DFT results

| formula | space group | experiment | method | formation energy per atom [eV per atom] |
|---|---|---|---|---|
| Heusler Cu2NiSn | - | Cu2NiSn (alloy, Fm-3m): formation enthalpy -56.39 kJ/mol (298 K, tin solution drop calorimetry) | HSE06, corrected for spin-orbit coupling | 0.01 |
| B2 O10 Pb4 S1 | P21/c | - | r2SCAN+rVV10 | -1.84 |
| O12 Rb2 Se4 Zn3 | P21/c | - | PBE0 | -1.27 |
| alpha-CuSCN | - | - | DFT-PBEsol | 0.18 |
| Cs2AgSbCl6 double perovskite | Fm-3m | - | vdW-DF3-opt2 | -1.48 |
| scheelite-type PbWO4 | - | formation enthalpy -268.1 kcal/mol (stolzite) | DFT-PBE | -1.94 |
| Cs2 Cu1 Nb1 Se4 | Fddd | - | PBE+D3 | -0.93 |
| alpha-KNO3 | Pnma | formation enthalpy -117.76 kcal/mol (niter, 298 K) | r2SCAN+rVV10 | -1.11 |